Computed values

PET-MAD-S 1.6+D3(BJ) (machine-learned potential) run on ZnHgSeTe in R3m finished: volume = 28 Å³/atom
r2SCAN meta-GGA run on CoNiCuAl in I-4m2, tetragonal, neutral nickel vacancy, 32-atom cell, from the pure elements (remark: doubtful: it includes the strain energy of another functional's geometry) finished: formation energy = 0.9 eV
AM05 run on Pb2WMoO8 in C2, In substituting for Pb (site 1 of 2), 1 in 4 finished: net spin moment of the cell = 1 μB, largest spin moment on one atom = 0.199 μB
rSCAN run on HfWN₂ in P-6m2, hexagonal finished: density of states within about 0.4 eV of the Fermi level = 0.258 states/eV per atom
RPBE run on CaAl₂C₂ in P2/m, monoclinic, (110)-oriented surface, 10.0 Å film finished: work function = 3.0 eV
DFT (PBE) run on beta-SiC finished: theoretical smallest direct gap = 4.611 eV; vs experiment: smallest direct gap 6.0 eV (3C, 298 K)
MACE-MPA-0 (machine-learned potential) run on wurtzite ZnTe in P6₃mc, hexagonal finished: volume = 30 Å³/atom; vs experiment: volume 27.59 Å³/atom (diffraction)
DFT (PBE) run on tetragonal rutile VO₂, (100)-oriented surface, 11.3 Å film finished: work function = 5.6 eV; vs experiment: VO2 (P21/c): work function 4.81 eV
DFT (PBEsol) run on La₂ScInO₆ in P2₁/c, monoclinic, (010)-oriented surface, 5.9 Å film finished: ionization energy = 5.4 eV
DFT (PBEsol) run on ordered Mg₀.₅Hg₀.₂₅Zn₀.₂₅Se in Cm, monoclinic finished: mean electron effective mass = 0.10 m_e
DFT (PBEsol) run on PdNiGeSi in Pmm2, (110) surface, 9.3 Å film finished: surface energy = 0.9 J/m2
DFT (PBE) run on ordered Sc₀.₅In₀.₅N in Pmmn, orthorhombic, neutral indium vacancy, 32-atom cell, from the pure elements (remark: doubtful) finished: formation energy = 4.3 eV
DFT (PBE) run on K₂TiF₆ in P-3, trigonal, neutral titanium self-interstitial, 27-atom cell, from the pure elements finished: formation energy = 1.1 eV
DFT (PBE) run on WMoCuAl₅ in P4/mmm, tetragonal, neutral copper vacancy, 32-atom cell finished: density of states within about 0.4 eV of the Fermi level = 0.209 states/eV per atom
DFT (PBEsol) run on ordered K₀.₅Na₀.₅TaO₃ in P4/mmm, tetragonal finished: lattice constant a = 3.965 Å, lattice constant c = 7.928 Å
r2SCAN meta-GGA run on Hf2CSn MAX phase in P63/mmc, Sb substituting for Sn, 1 in 8 finished: substitution energy = 0.1 eV
rev-vdW-DF2 run on ZrSn₂S₃Se₃ in Cm, monoclinic, 2D slab, 2 layers (remark: doubtful) finished: electron affinity = 5.7 eV
DFT (PBE) run on monoclinic HfO2 in P21/c, (001) surface, 5.3 Å film finished: surface energy = 1.1 J/m2
DFT (PBEsol) run on In5AlN6 in P31m, (10-10) surface, 10.4 Å film finished: ionization energy = 5.4 eV
DFT (PBE) run on MgGeO3 in C2/m finished: volume = 11 Å³/atom; vs experiment: MgGeO3 (C2/c): volume 10.88 Å³/atom (293 K, diffraction)
DFT (PBEsol) run on rocksalt CaO in Fm-3m, cubic, (001)-oriented surface, 7.2 Å film finished: surface energy = 0.7 J/m2; vs experiment: CaO (Fm-3m): mean surface energy 1.3 J/m²
optB88-vdW run on ScNbGa₂, (110) surface slab, about 8 Å thick, with Hf for the outermost Nb finished: density of states within about 0.2 eV of the Fermi level = 0.788 states/eV per atom
SevenNet-l3i5 (machine-learned potential) run on MnCo in P-6m2, (11-20) surface, 4.9 Å film finished: surface energy = 2.6 J/m2
MACE-MPA-0 (machine-learned potential) run on LuAlGa2O6 in Cm (remark: doubtful) finished: bulk modulus = 137 GPa
DFT (PBE) run on K₃P in P6₃/mmc, hexagonal, (0001)-oriented surface, 15.2 Å film finished: mean distance to the nearest neighbour = 3.349 Å, distance between the film's outermost nuclei = 13.63 Å, shortest distance between two atoms = 3.312 Å
HSE06@PBE run on ordered ZnS₀.₅Te₀.₅ in R3m, rhombohedral, (11-20)-oriented surface, 8.1 Å film finished: electron affinity = 3.3 eV
DFT (PBEsol) run on Si₄Ge₃C in P-43m, cubic finished: longitudinal speed of sound in a polycrystal = 6.864 km/s, transverse speed of sound in a polycrystal = 4.056 km/s, elastic Debye temperature = 511.3 K
PBEsol+D3(BJ) run on InSe in Pnnm, orthorhombic, (001)-oriented surface, 4.1 Å film finished: theoretical smallest direct gap = 1.295 eV; vs experiment: bulk InSe (rhombohedral, R3m): smallest direct gap 1.35 eV
HSE06@PBE run on ordered Mg₀.₅Cd₀.₅I₀.₅Cl₁.₅, 2D slab finished: electron affinity = 3.1 eV
DFT (PBEsol) run on LaBi2 in Cmce, (110) surface, 4.6 Å film finished: mean distance to the nearest neighbour = 3.103 Å, distance between the film's outermost nuclei = 5.402 Å, shortest distance between two atoms = 2.987 Å
DFT-LDA run on Ag₅HgSn₂ in Pm, monoclinic, tin-site arsenic (site 1 of 2), 1 in 8 finished: density of states within about 0.4 eV of the Fermi level = 0.279 states/eV per atom
DFT (PBE) run on Fe₂Ni, (10-10) surface slab, about 10 Å thick ({211} on the underlying cubic axes), with Mn for the outermost Fe finished: work function = 3.9 eV